First-principles data

| Compound | Symmetry | Case | Functional | Result | expt. |
|---|---|---|---|---|---|
| Be2MnO3 | Cc | double counting: following, kelvin: 600 | PBEsol+DMFT at 600 K, paramagnetic | DMFT bandgap E$_g$ in the PM phase 4.7 eV; maximum persistent local magnetic moment along one axis in the paramagnetic state (DMFT) 4.8 Bohr magnetons; max. local √⟨m_z²⟩ (DMFT) 4.81 Bohr magnetons | - |
| MgAl2S4 | R-3m | - | HSE06 hybrid DFT | calculated band gap 3.0 eV | MgAl2S4 (Pnma): optical gap 4.33 eV (at 13 K, by optical absorption, on a single crystal) |
| MnNi$_4$Th | Cmmm, #65 | double counting: fixed, kelvin: 600 | PBEsol+DMFT at 600 K with a fixed double counting | relative DMFT spectral weight of the magnetic ions at the poorer gap edge (taken as 0 for no gap or a gap set by a wide band) 0.0 % | - |
| Cs2HgSnPo4 | I-42m | - | HSE06 hybrid DFT | calculated minimum vertical gap between the valence and conduction bands 1.36 eV | - |
| LiMnTe$_2$ | Cm, #8 | - | r2SCAN meta-GGA | formation energy -0.6 eV atom⁻¹ | - |
| K4CuF5 | R-3m | - | r²SCAN+rVV10 | volume per atom 19 Å3/atom | - |
| CsInF3 | Fm-3m | - | r²SCAN+rVV10 | net magnetization 0.0 μ_B/atom | - |
| Cl$_6$LuNa$_3$ | P2$_1$/c, #14 | - | HSE06 hybrid DFT | calculated minimum vertical gap between the valence and conduction bands 6.59 eV; calculated density 3.00 g/cm^3; E$_{compound}$ − E$_{competing}$ phases 10 meV atom⁻¹ | - |
| CLi$_2$N$_2$Zr$_2$ | R-3m, #166 | - | HSE06 hybrid DFT | calculated band gap 0.5 eV | - |
| HgNa$_2$S$_4$Sn | I-42m, #121 | - | r2SCAN meta-GGA | volume per atom 27 Å3/atom | - |
| Te$_2$Br (ditellurium bromide) | P-1, #2 | - | rev-vdW-DF2 | net magnetization 0.0 μ_B/atom | - |
| Fe2NiPd | P4/mmm | - | r2SCAN meta-GGA | net magnetization 1.8 μ_B/atom | - |